Simulation summary

crystal, space group, case, functional, result, experimental value
Cs2LiRhF6, P-3m1, -, DFT (r2SCAN), unit cell dimension a 6.220 Å; length of lattice vector c 5.133 Å; crystal density 4.727 g cm⁻³; average nearest-neighbour interatomic distance 2.218 Å, -
Sc2RuZn2, I4/mmm, -, DFT (r2SCAN), unit cell dimension a 3.234 Å; length of lattice vector c 16.20 Å; crystal density 6.309 g cm⁻³; average nearest-neighbour interatomic distance 2.695 Å, -
ordered Mg₀.₅Cd₀.₅S₀.₅Te₀.₅, P3m1, uniaxially strained by -0.5% along [0001], hybrid DFT (HSE06), unit cell dimension a 4.365 Å; length of lattice vector c 7.049 Å; crystal density 4.231 g cm⁻³; average nearest-neighbour interatomic distance 2.557 Å; d_min(S–first shell) 2.434 Å; maximum distance from S to its first-shell neighbors 2.622 Å, -
TiPdNiGa, F-43m, -, DFT (r2SCAN), unit cell dimension a 6.037 Å; crystal density 8.532 g cm⁻³; average nearest-neighbour interatomic distance 2.614 Å, -
Ag₄TiSe₄, I-42m, -, DFT (PBEsol), unit cell dimension a 6.079 Å; length of lattice vector c 11.61 Å; crystal density 6.156 g cm⁻³; average nearest-neighbour interatomic distance 2.516 Å, -
CdGa₂Se₄, P-42m, -, DFT (r2SCAN), unit cell dimension a 5.508 Å; length of lattice vector c 6.011 Å; crystal density 5.169 g cm⁻³; average nearest-neighbour interatomic distance 2.464 Å, "CdGa2Se4 (defect chalcopyrite, I-4): density 5.32 g/cm³"
Al₇P₂As₃Sb₂, R3m, -, DFT (r2SCAN), unit cell dimension a 4.071 Å; length of lattice vector c 70.04 Å; crystal density 3.563 g cm⁻³; average nearest-neighbour interatomic distance 2.460 Å; d_min(P–first shell) 2.373 Å; maximum distance from P to its first-shell neighbors 2.454 Å, -
CN₆O, Pnma, at 8 gigapascals, r2SCAN+D3(BJ), unit cell dimension a 5.023 Å; b 4.984 Å; length of lattice vector c 12.80 Å; crystal density 2.322 g cm⁻³; average nearest-neighbour interatomic distance 1.169 Å; d_min(N–first shell) 1.117 Å, "CN6O (Pnma): a = 5.431, b = 5.797, c = 13.8 Å (150 K, diffraction, on the paper's own axes)"
In3P2As, P-4m2, -, DFT (r2SCAN), unit cell dimension a 4.226 Å; length of lattice vector c 17.90 Å; crystal density 5.001 g cm⁻³; average nearest-neighbour interatomic distance 2.577 Å, -
Cr₂Tl, I4/mmm, -, DFT (r2SCAN), unit cell dimension a 3.053 Å; length of lattice vector c 9.591 Å; crystal density 11.46 g cm⁻³; average nearest-neighbour interatomic distance 2.552 Å, -
Sr₂OI₂, Ibam, -, DFT (r2SCAN), unit cell dimension a 7.549 Å; b 13.09 Å; length of lattice vector c 6.510 Å; crystal density 4.595 g cm⁻³; average nearest-neighbour interatomic distance 2.793 Å; mean nearest-neighbour (NN) distance of iodine for a coordination number of 10 3.706 Å, "a = 7.412 Å (X-ray diffraction, on the paper's own axes)"
CdAt3, C2, -, DFT (PBEsol), unit cell dimension a 12.81 Å; b 6.903 Å; length of lattice vector c 9.091 Å; crystal density 6.999 g cm⁻³; average nearest-neighbour interatomic distance 2.905 Å; angle between the a and c axes of the conventional cell 118.8 deg, -
Cu2CdGeSe3Te, Cm, -, DFT (r2SCAN), unit cell dimension a 8.328 Å; b 8.297 Å; length of lattice vector c 6.977 Å; crystal density 5.753 g cm⁻³; average nearest-neighbour interatomic distance 2.463 Å; angle between the a and c axes of the conventional cell 125.9 deg, -
AgHg₂InSe₄, I-42m, -, DFT (r2SCAN), unit cell dimension a 6.168 Å; length of lattice vector c 12.12 Å; crystal density 6.771 g cm⁻³; average nearest-neighbour interatomic distance 2.634 Å; mean nearest-neighbour (NN) distance of selenium for a coordination number of 4 2.655 Å, -
K₂CaCl₄, C2/m, +2% (010) biaxial strain, DFT (r2SCAN), unit cell dimension a 13.62 Å; b 4.032 Å; length of lattice vector c 8.664 Å; crystal density 2.078 g cm⁻³; average nearest-neighbour interatomic distance 2.875 Å; d_min(K–first shell) 3.216 Å, -
MgZnPb2Br8, C2/m, -, r2SCAN+D3(BJ), unit cell dimension a 12.55 Å; b 7.984 Å; length of lattice vector c 9.441 Å; crystal density 5.171 g cm⁻³; average nearest-neighbour interatomic distance 2.725 Å; angle between the a and c axes of the conventional cell 129.1 deg, -
FePtNi₁₀, C2/m, uniaxially strained by -2.4% along [010], DFT (r2SCAN), unit cell dimension a 7.174 Å; b 6.927 Å; length of lattice vector c 5.634 Å; crystal density 10.49 g cm⁻³; average nearest-neighbour interatomic distance 2.450 Å; d_min(Pt–first shell) 2.493 Å, -
Ag₂CuPSe₄, I-4, -, DFT (r2SCAN), unit cell dimension a 5.938 Å; length of lattice vector c 10.58 Å; crystal density 5.573 g cm⁻³; average nearest-neighbour interatomic distance 2.373 Å, -
ordered Si₀.₅Ge₀.₁₂₅Sn₀.₃₇₅, P2, -, DFT (r2SCAN), unit cell dimension a 5.867 Å; b 5.922 Å; length of lattice vector c 5.879 Å; crystal density 4.399 g cm⁻³; average nearest-neighbour interatomic distance 2.488 Å; angle between the a and c axes of the conventional cell 90.36 deg, -
ordered Hg₀.₂Zn₀.₈Te, R3m, at 1.5 gigapascals, hybrid DFT (HSE06), unit cell dimension a 4.356 Å; length of lattice vector c 53.52 Å; crystal density 6.230 g cm⁻³; average nearest-neighbour interatomic distance 2.650 Å; d_min(Zn–first shell) 2.628 Å; maximum distance from Zn to its first-shell neighbors 2.655 Å, -
Ti5Al2, C2/m, at 6 GPa, DFT (r2SCAN), unit cell dimension a 9.217 Å; b 3.819 Å; length of lattice vector c 6.333 Å; crystal density 4.397 g cm⁻³; average nearest-neighbour interatomic distance 2.756 Å, -
Sr₂PdGa₃, P-6m2, -, DFT (r2SCAN), unit cell dimension a 4.328 Å; length of lattice vector c 9.340 Å; crystal density 5.380 g cm⁻³; average nearest-neighbour interatomic distance 2.791 Å, -
Na₂YBiTe₃Se, Pm, +2% (010) biaxial strain, DFT (r2SCAN), unit cell dimension a 7.801 Å; b 4.323 Å; length of lattice vector c 7.993 Å; crystal density 5.244 g cm⁻³; average nearest-neighbour interatomic distance 3.040 Å; d_min(Bi–first shell) 3.025 Å, -
La₂O₃, P-3m1, at 8 gigapascals, DFT (r2SCAN), unit cell dimension a 3.896 Å; length of lattice vector c 5.876 Å; crystal density 7.005 g cm⁻³; average nearest-neighbour interatomic distance 2.403 Å; La-site bond length averaged over the 7 nearest neighbours 2.485 Å, "La2O3 (P-3m1 lanthanum oxide): a = 3.937, c = 6.132 Å (powder XRD); La2O3 (P-3m1) at ambient pressure: density 6.58 g/cm³"